DFT results

In experiments on unstrained CdF2 (cubic fluorite, Fm-3m), the band gap is 8.0 eV. When CdF2 in P42/mnm (+2.4% biaxial strain in the (001) plane) is calculated with PBE0@PBE, the calculated E_gap is 5.7 eV.
We ran DFT-LDA on the Ru-Co compound RuCo in Cmmm and found that its calculated E_gap is 0.0 eV.
When W2GeSiO8 in Cmm2 is calculated with LAK, the calculated E_gap is 0.3 eV.
When ZrSn2GeO8 in Pmm2 is calculated with GW (G0W0 from PBE), the calculated E_gap is 1.7 eV.
When a sheet of Pb2SSe is calculated with PBE0@PBE, the calculated E_gap is 2.3 eV.
Measurements on SnTiO3 (R-3) at ambient pressure find a band gap of 1.82 eV (powder, diffuse reflectance). When tin titanium oxide (SnTiO3) in Amm2 (at p = 5 GPa) is calculated with revPBE, the calculated E_gap is 1.1 eV.
We ran r2SCAN+D3(BJ) on Mg2PBr in R3m and found that its calculated E_gap is 0.8 eV.
We ran LAK on indium aluminum nitride (In3AlN4) in Pm (-1.5% (001) biaxial strain) and found that its calculated E_gap is 1.1 eV.
We ran WC on scandium gallium oxide (ScGaO3) in P63/mmc and found that its calculated E_gap is 2.6 eV.
As measured, Al0.5In0.5P (alloy, F-43m) has a smallest direct gap of 2.69 eV (film, 5 K). We ran HSE06@PBE on CuPt-ordered InAlP2 in R3m (+2.25% uniaxial strain along [11-20], other dimensions held) and found that its calculated E_gap is 2.0 eV.
When NiSnPF in P4/mmm (at p = 12 GPa) is calculated with TPSS, the calculated E_gap is 0.0 eV.
We ran DFT-LDA on NaBiTe2 in I41/amd (+2.25% shear strain between [110] and [001]) (remark: doubtful: the cells may differ in a second way, such as a distortion that only some of them made, so their differences needn't come from the stated change) and found that its calculated E_gap is 0.3 eV.
When the Ta-W-Ru compound Ta3W2Ru5 in P4/mmm is calculated with WC, the calculated E_gap is 0.0 eV.
When WS2 (3R, R3m) at ambient pressure is measured, the optical gap is 2.07 eV. We ran GFN1-xTB (tight binding) on tungsten disulfide in R3m (at p = 3 GPa) and found that its calculated E_gap is 1.6 eV.
Experiment gives Ga2PAs (alloy, F-43m) a band gap of 2.0 eV (300 K). We ran PBE0@PBE on Ga2PAs in P-4m2 and found that its calculated E_gap is 2.3 eV.
When Na3PAs2I2 in Fmm2 is calculated with r2SCAN+rVV10, the calculated E_gap is 1.3 eV.
We ran PBE0@PBE on Sn3S4Se2 in P-3m1 (P-3m1-type order, 17% pairs of dissimilar atoms) and found that its calculated E_gap is 1.9 eV.
We ran r2SCAN meta-GGA on CsKTeCl6 in F-43m and found that its calculated E_gap is 2.9 eV.
In the lab, unstrained Ba3Zr2S7 (P42/mnm) shows a band gap of 1.28 eV (single crystal, 295 K, photoluminescence peak). We ran DFT (PBEsol) on barium zirconium sulfide (Ba3Zr2S7) in I4/mmm (-0.8% (001) biaxial strain) and found that its calculated E_gap is 0.4 eV.
We ran mBJ on PZT 50/50 in P4/mmm and found that its calculated E_gap is 2.4 eV.
We ran HSE06 hybrid DFT on Sn2Hf2S7Te in Cm and found that its calculated E_gap is 0.6 eV.
When Zn2Cd4S3Se3 in P3m1 is calculated with DFT (PBE), the calculated E_gap is 0.7 eV.
When unstrained LaAlO3 (amorphous) is measured, the band gap is 5.6 eV. We ran GW (G0W0 from PBE) on cubic lanthanum aluminate (-2.4% (111) biaxial strain) and found that its calculated E_gap is 4.9 eV.
We ran optB88-vdW on the Ru-Pt-Ni compound Ru2PtNi in P2/m (at p = 3 GPa) and found that its calculated E_gap is 0.0 eV.
We ran vdW-DF-C09 on chromium niobium molybdenum nitride (Cr2NbMoN4) in P3m1 (+1.5% (0001) biaxial strain, out-of-plane dimension fixed) and found that its calculated E_gap is 0.0 eV.
Experiment gives MgO (magnesia, Fm-3m) at ambient pressure a band gap of 7.8 eV. We ran PBE0@PBE on magnesium oxide in Fm-3m (at p = 6 GPa) and found that its calculated E_gap is 7.7 eV.
When Hg3Cd3SSe5 in P3m1 is calculated with DFT (PBEsol), the calculated E_gap is 0.0 eV.
We ran HSE06@PBE on Sn2SSe3 in P3m1 (-0.75% (0001) biaxial strain) and found that its calculated E_gap is 1.1 eV.
When Si0.5Ge0.5 (alloy, amorphous) is measured, the optical gap is 1.45 eV (film, hydrogenated a-Si,Ge:H, about 50 at.% Ge, glow discharge, Tauc plot). When SiGe in C2/c (at p = 1 GPa) is calculated with HSE06@PBE, the calculated E_gap is 1.0 eV.
When Pb2InVO6 in Pmm2 (+2% biaxial strain in the (001) plane, other dimensions held) is calculated with DFT-LDA, the calculated E_gap is 1.1 eV.
When TiBaO2S in P4/mmm is calculated with RPBE, the calculated E_gap is 0.7 eV.
As measured, unstrained SiC (6H, P63mc) has a band gap of 3.0 eV (298 K). We ran r2SCAN+D3(BJ) on 6H-silicon carbide (under uniaxial strain of +3% in the [0001] direction, other dimensions fixed) and found that its calculated E_gap is 2.3 eV.